According to r²SCAN, a Re_Mo center in NbMoCr4 in F-43m, #216 (1 in 4) has a lattice constant a of 6.829 Å, a mean distance from the doped site to its 16 nearest neighbours of 2.854 Å and a change in volume per atom of -0.555 %.
According to r²SCAN, a P_O center (site 2 of 3) in Ru2O5 in C2/c, #15 (1 in 20) has a lattice constant a of 12.27 Å, a lattice constant b of 4.565 Å, a lattice constant c of 5.477 Å, a mean distance from the doped site to its 2 nearest neighbours of 1.605 Å and a change in volume per atom of 2.513 %.
According to r²SCAN, a Ga_Sb center in permingeatite (Cu3SbSe4) (1 in 4) has a lattice constant a of 5.619 Å, a lattice constant c of 11.23 Å, a mean distance from the doped site to its 4 nearest neighbours of 2.433 Å and a change in volume per atom of -2.088 %.
According to HSE, Ca4Sb2S in I-42d, #122 has a lattice constant a of 9.147 Å and a lattice constant c of 9.523 Å.
At the r²SCAN level, LiLaC2N4 in P21/m, #11 shows a lattice constant a of 5.428 Å, a lattice constant b of 3.783 Å and a lattice constant c of 10.15 Å.
According to r²SCAN, antiperovskite Co3SnC has a lattice constant a of 3.825 Å. Experiment gives it a = 3.812 Å (298 K, powder X-ray diffraction).
According to r²SCAN, Ta3GeSi5 in C2, #5 has a lattice constant a of 4.810 Å, a lattice constant b of 8.346 Å, a lattice constant c of 6.587 Å, a density of 9.493 g/cm³, a mean distance to the nearest neighbour of 2.566 Å and a β of the conventional cell of 90.10 °.
At the r²SCAN level, a N_C center (next to 3 V and 3 Zr) in Zr3V2C5 in C2/m, #12 (1 in 15) shows a lattice constant a of 10.61 Å, a lattice constant b of 3.213 Å, a lattice constant c of 7.758 Å, a mean distance from the doped site to its 6 nearest neighbours of 2.310 Å and a change in volume per atom of 0.711 %.